DFT results

| crystal | symmetry | system | functional | remark | result | observed |
|---|---|---|---|---|---|---|
| dizirconium silicide | #140 | - | DFT (PBEsol) | - | electronic density of states near the Fermi level (within about 0.4 eV) 0.611 states/eV per atom | - |
| Ca2MgNi2 | P4/mbm | - | DFT (r2SCAN) | - | lattice parameter a 7.111 Å; unit-cell edge length c 4.185 Å | - |
| TaVMo2O11 | R3m | sheet, 2 layers | r2SCAN+D3(BJ) | doubtful | ionization potential 9.12 eV | - |
| Pt2Cu intermetallic | #139 | (001) facet, 16.7 Å thick | DFT (r2SCAN) | - | electronic density of states near the Fermi level (within about 0.2 eV) 1.269 states/eV per atom | - |
| TiCoNiCu intermetallic | #99 | (110) facet, 4.2 Å thick | DFT (r2SCAN) | - | electronic density of states near the Fermi level (within about 0.2 eV) 0.710 states/eV per atom; spin polarization near EF -21.36 % | - |
| Sc5RhGa4 intermetallic | #123 | (110) facet, 9.3 Å thick | r2SCAN-L | - | computed Eg 0.00 eV | - |
| aluminum tin oxide (AlSnO3) | #162 | (10-10) facet, 8.6 Å thick | r2SCAN+D3(BJ)-ATM | - | γ_surf 1.32 J m⁻² | - |
| CoPt2 intermetallic | #139 | (110) facet, 9.6 Å thick | HSE03 | - | computed Eg 0.00 eV | - |
| magnesium zinc oxide (MgZnO2) | #156 | In_Mg defect (site 2 of 3), 1 out of 9 | DFT (PBEsol) | - | computed occupied-unoccupied gap 0.000 eV | - |
| ZrBrCl | #11 | ultrathin sheet, 1 monolayer | r2SCAN+D3(BJ)-ATM | doubtful | conduction-band effective mass 0.61 mₑ | - |
| beta-ditantalum nitride | - | W_Ta defect, 1 out of 18 | hybrid DFT (HSE06) | - | electronic density of states near the Fermi level (within about 0.4 eV) 0.302 states/eV per atom | - |
| UNi4In intermetallic | #216 | - | OFR2 | - | electronic density of states near the Fermi level (within about 0.4 eV) 1.387 states/eV per atom | - |
| manganese iron cobalt nitride (Mn2FeCoN4) | #82 | Cd_Co defect, 1 out of 4 | HISS | - | electronic density of states near the Fermi level (within about 0.4 eV) 0.196 states/eV per atom | - |
| gold chromium telluride (AuCrTe2) | #166 | (10-10) facet, 3.4 Å thick | hybrid DFT (HSE06) | - | computed Eg 0.00 eV | - |
| Cu2CdSiSe3Te | #8 | (010) facet, 4.1 Å thick | DFT (r2SCAN) | - | γ_surf 0.40 J m⁻² | - |
| Pd2SnP | Pnma | - | HISS | - | electronic density of states near the Fermi level (within about 0.4 eV) 0.214 states/eV per atom | - |
| Cu2CdSiS4 | #121 | (100) facet, 8.1 Å thick | hybrid DFT (HSE06) | - | ionization potential 6.45 eV | - |
| scandium titanium nitride (Sc2TiN3) | #139 | P_N defect (next to 5 Sc and 1 Ti), 1 out of 15 | rev-vdW-DF2 | - | electronic density of states near the Fermi level (within about 0.4 eV) 0.247 states/eV per atom | - |
| Ti3Ag | P4/nmm | (100) surface, 5.7 Å film | DFT (PBEsol) | doubtful: the cells may differ in a second way, such as a distortion that only some of them made, so their differences needn't come from the stated change | workfunction 3.70 eV | - |
| beryllium oxide | #176 | Be_i^0 defect, periodic cell with 36 atoms | DSH | - | computed max. energy gap near EF 6.475 eV; computed occupied-unoccupied gap 6.475 eV | undoped BeO (wurtzite, P63mc): band gap = 10.6 eV |
| selenium | #221 | (111) facet, 12.9 Å thick | hybrid DFT (HSE06) | - | computed Eg 0.00 eV | bulk Se (P3121): band gap = 1.86 eV |
| Fe3Te8 | R-3 | Mn substituting for Fe, 1 in 9 | DFT (r2SCAN) | - | lattice parameter a 9.265 Å; unit-cell edge length c 11.09 Å; average bond length at the dopant site (6 nearest neighbors) 2.792 Å; atomic volume change ΔΩ/Ω0 1.817 % | - |
| strontium scandium arsenide (SrScAs) | #129 | (100) facet, 10.6 Å thick | DFT (r2SCAN) | - | workfunction 3.19 eV | - |
| barium hafnium vanadium oxide (BaHfV2O8) | #164 | W_V defect, 1 out of 6 | DFT (PBEsol) | - | substitution energy E_sub 2.05 eV | - |
| Sc3Co2Zn3 intermetallic | #189 | - | DFT (r2SCAN) | - | electronic density of states near the Fermi level (within about 0.4 eV) 0.782 states/eV per atom | - |
| hafnium aluminum phosphide (Hf4AlP) | #97 | (100) facet, 6.5 Å thick | DFT (r2SCAN) | - | computed Eg 0.00 eV | - |
| lithium niobite (LiNbO2) | - | Na_Nb defect, 1 out of 8 | hybrid DFT (HSE06) | doubtful: the run may have ended in a false, metastable or unconverged electronic or spin state | computed max. energy gap near EF 0.242 eV; computed occupied-unoccupied gap 0.000 eV; total spin moment ms of the cell 0.500 μ_B; largest atomic spin magnetic moment 0.117 μ_B | - |
| indium copper hafnium selenide (InCuHfSe3) | #63 | - | hybrid DFT (HSE06) | - | computed max. energy gap near EF 1.220 eV; computed occupied-unoccupied gap 1.220 eV | - |
| Y3ZnAl2 intermetallic | #123 | Ga_Al defect, 1 out of 8 | BEEF-vdW | - | substitution energy E_sub -0.30 eV | - |
| SrPdIn4 intermetallic | #11 | Y_Sr defect, 1 out of 4 | DFT (PBEsol) | - | substitution energy E_sub -0.05 eV | - |
| RbIn4 intermetallic | #139 | V_In^0 defect (4-fold site), supercell of 25 atoms, under indium-rich conditions | DFT (PBEsol) | - | ΔEf 1.02 eV | - |
| BaCaAg2As2 | P-3m1 | Zn substituting for Ag, 1 in 8 | DFT (PBEsol) | - | computed occupied-unoccupied gap 0.000 eV | - |